Computed values

hybrid DFT (HSE06) gives KNaCu<sub>2</sub>Br<sub>4</sub> (I222, #23) a formation energy from the elements of -1.17 eV/atom.

DFT (PBEsol) predicts that Nb<sub>4</sub>CuGa (I422, #97) has a mean density of states in a window of roughly ±0.2 eV centred on E<sub>F</sub> of 0.810 states/eV per atom, a G<sub>VRH</sub> of 93.96 GPa, a Hill-averaged Young's modulus of 241.3 GPa, a C<sub>11</sub> of 282.5 GPa, a C<sub>12</sub> of 144.0 GPa and a C<sub>13</sub> of 134.5 GPa.

DFT (r2SCAN) gives Cd<sub>2</sub>HgZnTe<sub>4</sub> (Pm, #6) a theoretical band gap of 0.61 eV.

PET-OMat-S (machine-learned potential) predicts that half-Heusler ZrIrAs (F-43m) has a κ<sub>l</sub>,avg (300 K) of 9.862 W/(m·K) and an average κ<sub>L</sub> at room temperature (isotopically pure) of 10.06 W/(m·K).

AM05 gives KICl (Cm, #8) a theoretical band gap of 1.93 eV.

HSE06+D3 predicts that As<sub>2</sub>Se<sub>3</sub> (R-3m, #166) ((0001) biaxial strain, ε = +3.6%) has a mean atomic volume of 23.6 Å³/atom. In the lab, unstrained As2Se3 (P21/c) shows a volume of 25.62 Å³/atom (diffraction).

DFT (r2SCAN) gives CaZrSb (P4/nmm, #129) a product of resistivity and electron mean free path along the c direction of 902.5 10⁻¹⁶ Ω m².

DFT (LDA) gives CsPbInCl<sub>6</sub> (P312, #149) a formation energy from the elements of -1.51 eV/atom.

rigid-ion Morse (force field) gives ZnSiO<sub>3</sub> (Amm2, #38) a mean atomic volume of 12.7 Å³/atom. When ZnSiO3 (C2/c) is measured, the volume is 11.05 Å³/atom (diffraction).

DFT (PBEsol) predicts that AlPtCu<sub>4</sub> (F-43m, #216) has a Drude plasma energy ħω_p averaged over directions of 5.164 eV, a bulk resistivity × MFP, directional mean of 11.68 10⁻¹⁶ Ω m², a VRH Poisson's ratio of 0.380, a longitudinal sound velocity v<sub>l</sub> (polycrystalline) of 4.757 km/s, a transverse elastic wave velocity in the polycrystal of 2.091 km/s and a Debye temperature derived from elastic moduli of 303.0 K.

SCAN+rVV10 predicts that Hf<sub>3</sub>TiCN<sub>3</sub> (Pmmm, #47) (remark: doubtful: it includes the strain energy of another functional's geometry) has a formation energy from the elements of -1.81 eV/atom.

MACE-MPA-0 (machine-learned potential) gives VPtO<sub>4</sub> (I4<sub>1</sub>md, #109) (remark: not the ground state; without LO-TO splitting) a highest Γ-point phonon frequency of 648 1/cm.

DFT (PBEsol) predicts that Zr₃SSeTe₄ (P3m1) (+1% equibiaxial strain in (0001)) has a mean density of states in a window of roughly ±0.2 eV centred on E<sub>F</sub> of 0.185 states/eV per atom.

DFT (PBEsol) gives TaIrNiZn (I-4m2, #119) (remark: without LO-TO splitting) a highest Γ-point phonon frequency of 222 1/cm.

rVV10 predicts that Hf2SSe3 (P-1) (remark: without LO-TO splitting) has a highest Γ-point phonon frequency of 286 1/cm.

DFT (PBEsol) predicts that La2Rh4NiPtB2 (I4/mmm) has an incompressibility of 181 GPa.